DFT results

According to modified Tersoff (force field), hexagonal diamond Si in P63/mmc has a lowest optical phonon at the zone centre (negative if imaginary) of 184.1 cm⁻¹.
According to DFT (PBE), cubic Fe₃O₄ (-2.4% uniaxial strain along [111]) (remark: not the ground state; doubtful: the cells may be in different spin or electronic states, so their differences needn't come from the stated change) has a lattice constant a of 8.418 Å, a density of 5.157 g/cm³, a mean distance to the nearest neighbour of 1.956 Å, a shortest distance from Fe to its first shell of neighbours of 1.901 Å, a longest distance from Fe to its first shell of neighbours of 2.084 Å and a mean transverse strain of -0.555 %. Measurements on unstrained Fe3O4 (magnetite, Fd-3m) find a = 8.397 Å (stoichiometric composition). Measurements on unstrained Fe3O4 (spinel, Fd-3m) find a density of 5.24 g/cm³ (X-ray density).
According to DFT (PBE), intermetallic Ta₂Zr₃Al in R32 (on the lattice of Hf2Zr3Al) has a density of states within about 0.2 eV of the Fermi level of 1.165 states/eV per atom.
According to PET-OMat-S (machine-learned potential), B2 TaMo has a volume of 16.8 Å³ per atom.
At the DFT (PBEsol) level, SnPb4SeTe4 in R3m shows a volume of 31.9 Å³ per atom.
At the PBE0@PBE level, SnSSe in C2/m shows a theoretical smallest direct gap of 2.352 eV.
According to rev-vdW-DF2, Ge2SiC in P-6m2 has a volume of 20.6 Å³ per atom.
At the r2SCAN meta-GGA level, lanthanum rhodium arsenide (LaRhAs) in I4₁md shows a volume of 22.0 Å³ per atom. Experiment gives it a volume of 21.84 Å³/atom (diffraction).
According to DFT (PBEsol), B2 CuTi has a density of 6.585 g/cm³, a mean distance to the nearest neighbour of 2.633 Å, a lattice constant a of 3.040 Å and a mean distance from the Ti site to its 8 nearest neighbours of 2.633 Å. In the lab, CuTi (amorphous) shows a density of 6.25 g/cm³.
At the r2SCAN+rVV10 level, Ga4TeSe3 in P3m1 (+1% biaxial strain in the (0001) plane, other dimensions held) shows a mean electron mass of 0.11 electron masses.
According to DFT (PBEsol), TiMoN₂O₂ in C2/m (+1% biaxial strain in the (010) plane, other dimensions held) has a mean electron mass of 0.89 electron masses.
According to DFT (PBEsol), hafnium vanadium oxide (HfVO₄) in Cmmm (-3% biaxial strain in the (001) plane) has a net moment of 0.17 μB per atom.